Computed values

OFR2 gives Y2MoWO8 (C2) a total magnetic moment per atom of 0.17 Bohr magnetons per atom.
PBEsol predicts that B1 CaTe ((001) plane strained biaxially by -2.4%) has an average volume per atom of 30.0 Å3/atom. As measured, unstrained CaTe (Fm-3m) has a volume of 31.93 Å³/atom (diffraction).
PBEsol predicts that Al3GaO4P4Zn4 (P1) (remark: doubtful) has a static k value of 13.0.
r²SCAN gives ordered In0.5Ga0.5N (I-42d) an average volume per atom of 13.4 Å3/atom.
r²SCAN gives AsBe4CsP2 (P4/mmm) a directionally averaged hole effective mass (harmonic mean) of 0.320 m₀.
HISS predicts that K2NiO2Se2Sr2 (I4/mmm) has a total magnetic moment per atom of 0.22 Bohr magnetons per atom.
LDA gives delta-NTi ((001) plane strained biaxially by +1%) an electronic density of states near the Fermi level (within about 0.2 eV) of 0.402 states/eV per atom, a mean Fermi velocity ⟨vF⟩ of 7.267 10⁵ m/s, a direction-averaged ωp of 7.878 eV, a Drude ħω_p (ab-plane component) of 7.826 eV, a ħω_p,c of 7.979 eV and a direction-averaged ρλ of 5.962 10⁻¹⁶ Ω m². Experiment gives unstrained NTi (Fm-3m) a plasma energy of 7 eV.
r2SCAN+SOC predicts that Nb2V (I4/mmm) (in the VW2 lattice) has an electronic density of states near the Fermi level (within about 0.2 eV) of 1.357 states/eV per atom and a mean Fermi velocity ⟨vF⟩ of 4.496 10⁵ m/s.
AM05 predicts that rock salt CdSe ((110) plane strained biaxially by -2.4%) has an electronic density of states near the Fermi level (within about 0.2 eV) of 0.282 states/eV per atom, a mean Fermi velocity ⟨vF⟩ of 4.248 10⁵ m/s, an energy difference ΔE with respect to the unstrained lattice of 9.977 meV atom⁻¹ and an average in-plane normal stress (+ tensile, − compressive) of -2.914 GPa.
r2SCAN+D3(BJ)-ATM predicts that SiO2 (I-4) has a heat of formation of -3.01 eV per atom. Measurements on SiO2 (P3221) find a formation enthalpy of -910.6 kJ/mol, or -3.146 eV/atom (298.15 K, CODATA key value).
B3LYP predicts that AlAuTe2 (I-42d) has an average volume per atom of 31.6 Å3/atom.
PBEsol gives BeCdO4Zn2 (I-42m) a lowest ω_opt(Γ) (< 0 if imaginary) of 113.4 cm-1.
PET-OMat-S (machine-learned potential) gives AsCuGeP (R3m) a bulk modulus B0 of 71 GPa.
PET-MAD-S 1.6 (machine-learned potential) gives CuIn3Pd2Y3 (P-6) a heat of formation of -0.78 eV per atom.
HSE06 predicts that MgNb2Ni3 (P4/mmm) (in the MgNb2Ir3 lattice) has an electronic density of states near the Fermi level (within about 0.2 eV) of 0.816 states/eV per atom.
SevenNet-l3i5 (machine-learned potential) gives C3CrTiW (P3m1) (in the TiWTaC3 lattice) a lowest ω_opt(Γ) (< 0 if imaginary) of -45.55 cm-1.
r2SCAN+D3(BJ) gives Hf2SSe2Te (Pm) a maximum zone-centre vibrational frequency of the computational cell of 290.8 cm-1.
HSE06 predicts that AuGeTe4 (C2/m) (remark: without LO-TO splitting) has an ω_max(Γ) of 172 cm-1.
r2SCAN+D3(BJ)-ATM predicts that Ba2GaNbO6 (Fm-3m) (-1.5% biaxial strain in the (111) plane) (remark: without LO-TO splitting) has an ω_max(Γ) of 800 cm-1.
HSE06 predicts that GaMoY (P4/nmm) (remark: without LO-TO splitting) has an ω_max(Γ) of 252 cm-1.
r2SCAN+D3(BJ) gives O (Cmcm) (remark: doubtful) an average volume per atom of 11.6 Å3/atom.
r2SCAN+D3(BJ)-ATM gives AgCuFr2Se4Ti (C222) a heat of formation of -1.10 eV per atom.
HSE06 gives BeCl6GeK2 (R3) a calculated lowest direct bandgap of 5.415 eV.
r²SCAN predicts that Ag2CuTaTe4 (P-42m) (pressure: 1.5 GPa) (remark: without LO-TO splitting) has an ω_max(Γ) of 211 cm-1.
r²SCAN gives CuZnVO4 (Cmcm) a mean clamped-ion dielectric constant of 6.145 and a n_avg (long-wavelength limit, mean over directions) of 2.479.
PBEsol predicts that Cu3Ti-type Cu3Sn (shear strain of +4.5% between the [010] and [100] directions) has an electronic density of states near the Fermi level (within about 0.2 eV) of 0.266 states/eV per atom, an energy difference ΔE with respect to the unstrained lattice of 5.516 meV atom⁻¹ and a tangential stress of 2.751 GPa.
HSE06 predicts that Mg2La (Fd-3m) (on the lattice of Mg2Y) (remark: doubtful) has an electronic density of states near the Fermi level (within about 0.2 eV) of 0.669 states/eV per atom.
r²SCAN predicts that SiGe (P-3m1) has a modulus of rigidity (Hill average) of 62.85 GPa, a VRH-averaged elastic modulus E of 151.0 GPa, a total energy per atom referenced to the zinc-blende (B3) structure of 13.36 meV atom⁻¹, a Hill-averaged Poisson ratio of 0.202 and a Vickers hardness (empirical model) of 9.490 GPa.
SG4 gives GeSTl2 (I-42d) an average volume per atom of 29.7 Å3/atom.
PET-OMAD-S (machine-learned potential) predicts that IrRhSi2Zn4 (P-6m2) has a C44 of 52.33 GPa, a Hill-averaged Poisson ratio of 0.318, a longitudinal sound speed in the polycrystalline material of 5.141 km/s, an aggregate shear-wave velocity VS of 2.654 km/s and a Debye temperature ΘD from the average sound velocity of 363.5 K.
PBEsol predicts that Ag2CuSbTe4 (Cmmm) has an electronic density of states near the Fermi level (within about 0.4 eV) of 0.471 states/eV per atom, a modulus of rigidity (Hill average) of 25.61 GPa, a VRH-averaged elastic modulus E of 68.75 GPa, a maximum zone-centre vibrational frequency of the computational cell of 140.7 cm-1, a Hill-averaged Poisson ratio of 0.342 and a longitudinal sound speed in the polycrystalline material of 3.679 km/s.
LDA gives CrFeIr2 (I-4m2) an average volume per atom of 12.2 Å3/atom.